Simulation summary

rhombohedral CeKO₆RbTe in R3 by DFT-HSE06 => calculated E_gap 3.9 eV
delafossite AgO₂Rh in R3̄m by evGW0 => calculated E_gap 1.3 eV [lab value: band gap = 1.7 eV (powder, diffuse reflectance)]
tetragonal Cl₄Cs₂FPt in P4/mmm by r2SCAN+rVV10 => calculated E_gap 0.8 eV
zinc-blende PoZn by DFT-HSE06 => calculated E_gap 0.5 eV